Sc2O2Se (I4/mmm) was studied in MACE-MPA-0 (machine-learned potential), where its Hill-averaged shear modulus GH equals 30.00 GPa, its VRH Young's modulus equals 80.54 GPa, its C11 equals 213.3 GPa, its C12 equals 47.03 GPa, its C13 equals 29.46 GPa and its C33 equals 144.8 GPa.
Within DFT (PBE), Ge2InScTe5 (P3m1) (remark: doubtful: it includes the strain energy of another functional's geometry) is found to have a formation energy per atom of -0.42 eV atom⁻¹.
S3TeW2 (Imm2) (uniaxial strain ε = +1% along [100]) was studied in B3LYP, where its computed direct gap Eg,dir equals 1.459 eV.
Within DFT-LDA, Nb2AgCu (P4mm) is found to have a mean density of states in a window of roughly ±0.2 eV centred on EF of 0.885 states/eV per atom and a Fermi-surface average of vF of 3.467 10⁵ m/s.
Within SevenNet-0 (machine-learned potential), CsCl-type CoSi (Pm-3m) is found to have a formation energy per atom of -0.45 eV atom⁻¹. Measurements on CoSi (P213) find a formation enthalpy of -95 kJ/mol (give or take 0.021, at 298 K, by Knudsen effusion mass spectrometry).
Al7Co2Cu3Ru2 (P4mm) was studied in DFT (PBE), where its lattice parameter a equals 2.968 Å, its c equals 20.61 Å, its ρ equals 6.401 g/cm³, its mean nearest-neighbour (NN) spacing equals 2.540 Å, its shortest Al–neighbor distance in the first coordination shell equals 2.463 Å and its longest Al bond length in the first coordination shell equals 3.064 Å.
WP2 (Pa-3) was studied in r²SCAN+rVV10 (remark: doubtful: it includes the strain energy of another functional's geometry), where its total energy with respect to the C2/m structure equals 781.6 meV atom⁻¹.
As2BeTeY2 (P-6m2) was studied in DFT (r2SCAN), where its directional harmonic mean hole mass ⟨1/mh*⟩⁻¹ equals 0.335 m0.